Te4As3PS2 (Cm) was studied in rVV10, where its lattice constant a equals 19.61 Å, its lattice constant b equals 3.960 Å, its lattice constant c equals 6.957 Å, its density equals 5.145 g/cm³, its mean distance to the nearest neighbour equals 2.622 Å and its β of the conventional cell equals 97.34 °.
Within TASK, GaAuS2 (I-42d) is found to have a theoretical smallest direct gap of 0.948 eV.
Pd12Hf2TiSc (I4/mmm) was studied in r²SCAN, where its theoretical band gap equals 0.00 eV.
Within LDA, MoO3 (Cmcm) (+1.6% biaxial strain in the (100) plane) is found to have a volume of 12.2 Å³/atom. Experiment gives unstrained MoO3 (Pnma) a volume of 12.69 Å³/atom (diffraction).
Within GGA-PBEsol, AlNi7Ge2 (I4/mmm) is found to have a volume of 12.2 Å³/atom.
Within GGA-PBEsol, SnZrBa2S6 (Pmn2_1) is found to have a theoretical smallest direct gap of 1.107 eV.
CrMo2W2C5 (Amm2) was studied in PET-OMat-S (machine-learned potential) (remark: without LO-TO splitting), where its highest zone-center phonon equals 666 cm-1.
Within r2SCAN+D3(BJ), C4H11NO2Te (Pmn2_1) (at a pressure of 6 GPa) is found to have a theoretical band gap of 2.82 eV.